Q: What does PET-OMat-S (machine-learned potential) give for ZrVSiGe (space group Pmm2)?
A: The volume is 16.5 Å³/atom.

Q: What does PBE give for Ba₂LaCu₃O₇ (space group Pmmm) (-2% uniaxial strain along [001])?
A: The volume is 14.1 Å³/atom.

When Si (Fd-3m) is measured, the volume is 20.02 Å³/atom (diffraction).
Q: What does PBE give for Si (space group P63/mmc)?
A: The volume is 14.4 Å³/atom.

Task: estimate the PBE+D3(BJ) result for ordered W₀.₅Mo₀.₅SeTe (space group P6̄m2) (+1% biaxial strain in the (0001) plane).
Answer: volume 22.2 Å³/atom

Experiment gives unstrained La2CoO4 (Cmce) a volume of 13.50 Å³/atom (diffraction).
Q: What does PBE give for tetragonal La₂CoO₄ (space group I4/mmm) (-2% biaxial strain in the (110) plane)?
A: The volume is 13.2 Å³/atom.

In experiments on SiO2 (P41212), the volume is 14.36 Å³/atom (301 K, diffraction).
Q: What does rigid-ion Morse (force field) give for α-cristobalite SiO2 (space group P41212)?
A: The volume is 13.3 Å³/atom.

Experimentally, unstrained TiO2 (P42/mnm) has a volume of 10.41 Å³/atom (diffraction).
Q: What does PBEsol give for rutile (TiO₂) (+0.5% biaxial strain in the (001) plane)?
A: The volume is 10.4 Å³/atom.

Q: What does PBEsol give for ordered Hg₀.₇₅Zn₀.₂₅S₀.₅Se₀.₅ (space group Cm)?
A: The volume is 25.4 Å³/atom.

Q: What does r2SCAN give for Ti3V2N5 (space group R-3m)?
A: The volume is 9.2 Å³/atom.

Task: estimate the PBEsol result for B3 AlP (-1% biaxial strain in the (110) plane).
Answer: volume 20.3 Å³/atom

Task: estimate the PBEsol result for Ge2ZrTiO6 (space group R3m) (+1.2% uniaxial strain along [0001]).
Answer: volume 13.2 Å³/atom

Task: estimate the PBE+D3 result for ordered In₀.₇₅Ga₀.₂₅Sb₀.₂₅As₀.₇₅ (space group Pmm2).
Answer: volume 29.2 Å³/atom